Calculated properties

B-niobia
functional: PBE
a: 12.83 Å
lattice constant b: 4.936 Å
unit-cell parameter c: 5.639 Å
calculated density: 5.091 g/cc
conventional unit cell angle β: 103.8 degrees
measured: a = 12.73 Å (crystal structure determination, on the paper's own axes), density = 5.29 g/cm³ (B, X-ray)

cubic Li3NbS4 in P-43m
functional: r2SCAN
harmonic mean of the directional hole effective masses: 2.072 m0

Na2TiMoO6 in R3, +3% biaxial strain in the (0001) plane, other dimensions held
functional: PBEsol
average nearest-neighbor distance ⟨d_NN⟩: 1.963 Å
shortest Na–X distance (X in the first shell): 2.510 Å
longest Na–X distance (X = first-shell neighbor): 2.575 Å

trigonal AlGa3N4 in P3m1
functional: PBEsol
calculated energy gap: 2.2 eV
measured: AlGa3N4 (alloy, P63mc): band gap = 3.95 eV (film, 106 nm, 300 K, spectroscopic ellipsometry)

rhombohedral BN2Sc in R3m, using the GaBN2 cell parameters
functional: PBEsol
lowest ω_opt(Γ) (< 0 if imaginary): 141.3 1/cm
relative permittivity ε_r (electronic contribution, averaged over directions): 7.949
orientationally averaged refractive index in the long-wavelength limit: 2.819
extraordinary minus ordinary refractive index: -0.029

corundum-type In2O3 in R-3c, at 2 GPa
functional: PBEsol
calculated E_g (direct): 1.209 eV
measured: In2O3 (cubic bixbyite, Ia-3) at ambient pressure: band gap = 2.7 eV (single crystal, photoemission)

SrLaGaO4 in I4mm
functional: MACE-MPA-0 (machine-learned potential)
mean atomic volume: 14 Å^3/atom

trigonal Re4SeTe7 in P3m1
functional: LDA
formation energy: 0.3 eV/atom

cubic cesium lead trifluoride in Pm-3m
functional: PBEsol
harmonic mean of the directional hole effective masses: 0.317 m0

CsAuC2N2 in R-3
functional: PBE
mean atomic volume: 32 Å^3/atom

orthorhombic Hf2YZr in Pmm2, uniaxial [001] strain of +1.2%
functional: PET-MAD-S 1.6 (machine-learned potential)
remark: without LO-TO splitting
top zone-centre optical mode: 176 1/cm

Ca2TiZrO6 in P4/mmm
functional: PBEsol
remark: doubtful
harmonic mean of the directional hole effective masses: 1.252 m0

BeSiCO in Pm
functional: AM05
remark: doubtful: it includes the strain energy of another functional's geometry
energy relative to the I212121 ordering: 119.3 meV/atom

monoclinic Hg2STe in Cm
functional: PBEsol
formation energy: -0.1 eV/atom

La2RuCuSb4 in P-4m2, +0.5% biaxial strain in the (100) plane
functional: PBE
mean atomic volume: 26 Å^3/atom

rhombohedral magnesium germanium nitride (MgGeN2) in R-3m
functional: PBE
calculated E_g (direct): 2.684 eV
measured: MgGeN2 (Pna21): band gap = 4.28 eV (film, optical transmittance)

cubic iron monoaluminide (FeAl) in Pm-3m, uniaxial [001] strain of -2%
functional: PBEsol
calculated density: 6.004 g/cc
average nearest-neighbor distance ⟨d_NN⟩: 2.460 Å
shortest Al–X distance (X in the first shell): 2.460 Å
longest Al–X distance (X = first-shell neighbor): 2.460 Å
average transverse strain: 0.699 %
measured: unstrained FeAl (Pm-3m): density = 5.56 g/cm³

tetragonal Au3Co3Sb2 in P4mm
functional: PET-OMat-S (machine-learned potential)
mean atomic volume: 17 Å^3/atom

monoclinic Ca2CrO9V2 in P2_1
functional: PBE+U
formation energy: -2.6 eV/atom

tetragonal AsFeMn in P4/nmm, (001) biaxial strain, ε_∥ = +1.5%, ε_⊥ = 0
functional: PBE
magnetization M: 0.0 μB per atom

rhombohedral CdHgSe2 in R3m
functional: MACE-MPA-0 (machine-learned potential)
mean atomic volume: 31 Å^3/atom

tetragonal Ba2CuHgO4 in P4/mmm, +2.4% biaxial strain parallel to (100)
functional: optB88-vdW
N(E) within ~0.2 eV of E_F: 0.090 states/eV per atom

cubic CaGeMg in F-43m
functional: PBE
harmonic mean of the directional hole effective masses: 1.052 m0

monoclinic HfSi8Ti2Zr in Cm, pressure: 6 GPa
functional: PBE
longest Zr–X distance (X = first-shell neighbor): 2.968 Å
volume change: -4.232 %

monoclinic AsNb6P5 in C2, uniaxial [100] strain of +3%
functional: PBE
energy difference ΔE with respect to the unstrained lattice: 14.78 meV/atom
tension-positive uniaxial stress: 9.721 GPa

zinc-blende mercuric telluride
functional: PBEsol
mean atomic volume: 34 Å^3/atom
measured: volume = 33.70 Å³/atom (diffraction)

tetragonal HfO8Si2Sn in I-4m2, (001) biaxial strain, ε_∥ = -1.5%, ε_⊥ = 0
functional: PBEsol
average nearest-neighbor distance ⟨d_NN⟩: 1.699 Å
shortest Hf–X distance (X in the first shell): 2.057 Å
longest Hf–X distance (X = first-shell neighbor): 2.241 Å

monoclinic Al2BGaP4 in Pm, -1% biaxial strain parallel to (001)
functional: PBE
longest P–X distance (X = first-shell neighbor): 2.426 Å
out-of-plane strain ε_⊥ for the (001) orientation: 0.823 %

MgZn3O4 in Amm2
functional: PBE
remark: without LO-TO splitting
top zone-centre optical mode: 560 1/cm

monoclinic In3N7Sc4 in C2/m
functional: HSE06
calculated energy gap: 2.6 eV

Ge2BiGaTe5 in P3m1
functional: revTPSS
remark: doubtful: it includes the strain energy of another functional's geometry
formation energy: -0.1 eV/atom

tetragonal silicon disulfide in I-42d, -0.8% biaxial strain parallel to (001)
functional: HSE06@PBE
calculated energy gap: 4.3 eV